* HgCl (space group I4/mmm): MS2 calculated lowest direct bandgap 3.46 eV
* intermetallic MnIrSn (space group No. 216): optB88-vdW formation energy per atom -0.12 eV per atom
* cubic nickel(II) chromite: vdW-DF3-opt2 volume per atom 10.0 Å³ per atom [expt.: volume 10.24 Å³/atom (302 K, diffraction)]
* HoFeO3 (space group Pnma): revPBE (remark: of the electrons alone, at long wavelengths) refractive index 3.22, birefringence Δn 0.178 [expt.: size of the birefringence 0.042 (orthorhombic perovskite, at 633 nm)]
* lanthanum calcium oxoborate (space group No. 8): rVV10 volume per atom 13.1 Å³ per atom [expt.: volume 13.01 Å³/atom (diffraction)]
* AuCu3-type YbIn₃: hybrid DFT (HSE06) volume per atom 25.7 Å³ per atom [expt.: volume 24.51 Å³/atom (diffraction)]
* barium vanadium oxide BaV₆O₁₁ (space group No. 194): r2SCAN+U volume per atom 10.9 Å³ per atom
* barium magnesium tantalum oxide (space group No. 164), at the r2SCAN geometry: hybrid DFT (HSE06) calculated band gap 4.86 eV
* sodium vanadium oxide NaV₂O₄ (space group No. 15): MS2 formation energy per atom -2.43 eV per atom
* Cs1 Ge1 Se4 Sm1 (space group No. 19): MS2 formation energy per atom -1.25 eV per atom
* neighborite (sodium magnesium trifluoride): r2SCAN+rVV10 unit cell dimension a 5.465 Å, b lattice parameter 7.589 Å, lattice parameter c 5.293 Å [expt.: a = 5.484, b = 7.651, c = 5.345 Å (200 K, diffraction, on the paper's own axes)]
* manganese(II) metasilicate (space group No. 14): r2SCAN0 polycrystalline shear modulus G 51.1 GPa, polycrystalline Young's modulus E 128 GPa, aggregate Poisson's ratio 0.253, second-order elastic constant C11 213 GPa, second-order elastic constant C12 91.7 GPa, second-order elastic constant C13 78.0 GPa
* cubic thallium manganese trichloride: MS2 formation energy per atom -1.20 eV per atom
* calcium wolframate (space group No. 88): rev-vdW-DF2 volume per atom 13.0 Å³ per atom [expt.: volume 13.04 Å³/atom (298 K, diffraction)]
* scheelite-type BaMoO4 (space group I41/a), on the r2SCAN structure: an optimally tuned hybrid with spin-orbit coupling calculated band gap 6.62 eV [expt.: band gap 4.43 eV (Urbach fit of absorption edge)]
* zinc-blende aluminium antimonide: vdW-DF-cx unit cell dimension a 6.171 Å [expt.: a = 6.135 Å (zinc blende)]